β-Sn (I41/amd): theory against experiment

C11. Calculations give 69.4 GPa with MACE-MPA-0 (machine-learned potential), 84.18 GPa with DFT-LDA, 66.64 GPa with PET-OMAD-S (machine-learned potential), 81.36 GPa with r²SCAN and 63.81 GPa with GGA-PBEsol. Experiment gives 73.2 GPa (tetragonal, single crystal, 298 K), 72 GPa (β (white tin), tetragonal, single crystal, 301 K, adiabatic) and 73.5 GPa (tetragonal, single crystal, 293 K).

Transverse speed of sound. Calculations give 1.89 km/s with r²SCAN. Measurements give 1.67 km/s (polycrystal, 295 K).

Grüneisen parameter at 300 K. Calculations give 2.27 with r²SCAN. Experiment gives 2.03.

C12. Calculations give 42.58 GPa with MACE-MPA-0 (machine-learned potential), 56.22 GPa with DFT-LDA, 73.61 GPa with GGA-PBEsol, 51.16 GPa with r²SCAN and 63.56 GPa with PET-OMAD-S (machine-learned potential). In the lab it is 59.8 GPa (tetragonal, single crystal, 298 K), 61.56 GPa (white tin, single crystal, 288 K) and 61.7 GPa (tetragonal, single crystal, 288 K, adiabatic).

C13. Calculations give 37.35 GPa with DFT-LDA, 33.58 GPa with GGA-PBEsol, 34.17 GPa with r²SCAN, 30.63 GPa with PET-OMAD-S (machine-learned potential) and 26.65 GPa with MACE-MPA-0 (machine-learned potential). Experiment gives 44 GPa (single crystal, ultrasonic), 37.4 GPa (β (white tin), tetragonal, single crystal, 301 K, adiabatic) and 39.1 GPa (tetragonal, single crystal, 298 K).

Cohesive energy. Calculations give 3.27 eV/atom with the RPA on formation and cohesion (on r²SCAN's orbitals), 3.13 eV/atom with GGA-PBE, 3.39 eV/atom with r²SCAN+rVV10 and 3.13 eV/atom with r²SCAN. Experiment gives 3.12 eV per atom (sublimation energy) and 3.13 eV per atom.